Computed values

We ran DSH on a neutral As vacancy (site 2 of 2) in Sr8AuAs5 in I-4 (28-atom cell) and found that its calculated largest gap near E_F is 0.740 eV, its calculated E_LUMO − E_HOMO is 0.321 eV, its total magnetization of the cell is 1 μ_B and its max. atomic spin moment m_s is 0.094 μ_B.
When substitutional yttrium on the scandium site in a sheet of scandium(III) selenide (Sc2Se3) (on 1 of 14 sublattice sites) is calculated with GW (G₀W₀@PBEsol), the calculated largest gap near E_F is 2.944 eV and the calculated E_LUMO − E_HOMO is 2.944 eV.
We ran HSE06 on Cd substituting for Hg in HgPo in P3121 (8.33% Cd) and found that its calculated largest gap near E_F is 0.583 eV and its calculated E_LUMO − E_HOMO is 0.583 eV.
When substitutional boron on the silicon site in petedunnite (CaZnSi2O6) (on 1 of 8 sublattice sites) is calculated with HSE06, the calculated largest gap near E_F is 3.728 eV, the calculated E_LUMO − E_HOMO is 2.410 eV, the total magnetization of the cell is 1 μ_B and the max. atomic spin moment m_s is 0.639 μ_B.
When a neutral cadmium monovacancy (site 1 of 2) in MgCd2Zn5O8 in Pm (32 atoms/cell) is calculated with PBE0 (remark: doubtful), the calculated largest gap near E_F is 1.452 eV.
As measured, TiO2 (Pbcn) has a band gap of 3.18 eV (powder, nanostructure, valence-loss EELS and UV-VIS diffuse reflectance). We ran HISS on Ir substituting for Ti in TiO2-II in Pbcn (1 in 8) (remark: doubtful) and found that its calculated largest gap near E_F is 2.414 eV.
When a neutral Sc vacancy (site 1 of 3) in Y2Sc3InN6 in Pm (24-atom cell) is calculated with PBEsol (remark: doubtful: the moment doesn't fit the electron count, so bands are partly filled on this k-mesh), the calculated largest gap near E_F is 0.816 eV and the calculated E_LUMO − E_HOMO is 0.000 eV.
Experiment gives Sr2Sb2O7 (Imma) a band gap of 4.3 eV (orthorhombic, powder, UV-vis diffuse reflectance). We ran HISS on strontium pyroantimonate weberite and found that its calculated largest gap near E_F is 4.389 eV and its calculated E_LUMO − E_HOMO is 4.389 eV.